Calculated properties

compound  space group  case  experiment  theory  remark  result
C8H5NiS5  P21  at 3 GPa  -  rVV10  -  largest spin moment on one atom 0.378 μB
SrCuMn2F8  Cmmm  -  -  HSE  doubtful  largest spin moment on one atom 4.631 μB
HfTa2VO8  C222  P = 3 GPa  -  HSE  -  largest spin moment on one atom 2.527 μB
Na2US3  C2/m  -  -  r²SCAN  -  largest spin moment on one atom 1.938 μB
IrCr2SbO8  Cmmm  +0.75% uniaxial strain along [001]  -  HSE  doubtful  largest spin moment on one atom 2.802 μB
Na2FeGeS4  C2  parallel (FM) spin order  -  DFT-LDA  -  largest spin moment on one atom 3.193 μB
VSn4Te10  P-3m1  -1% [11-20] uniaxial strain  -  HISS  -  largest spin moment on one atom 2.273 μB
KRuO3  P21/c  under biaxial strain of +1% in the (001) plane, other dimensions fixed  -  GGA-PBEsol  doubtful: two programs disagree under PBEsol  largest spin moment on one atom 0.457 μB; energy relative to the unstrained cell 2.577 meV/atom
BaCoSeSO8  Cm  spins up-up-down  -  DFT-LDA  -  largest spin moment on one atom 2.497 μB
Sr2YRuO6  C2/m  -  Sr2YRuO6 (P21/c): ordered moment = 1.96 μB (powder, for Ru, neutron diffraction)  PBEsol+SOC  -  largest spin moment on one atom 1.915 μB; largest orbital moment on one atom, in size 0.031 μB
CaCr2S4  P2/m  spins up-up-down  -  SOGGA11-X  -  largest spin moment on one atom 3.083 μB; energy relative to the parallel start -0.483 meV per Cr atom
MnN2Se2  C2/m  magnetic ordering: UUD  -  HSE  -  largest spin moment on one atom 3.606 μB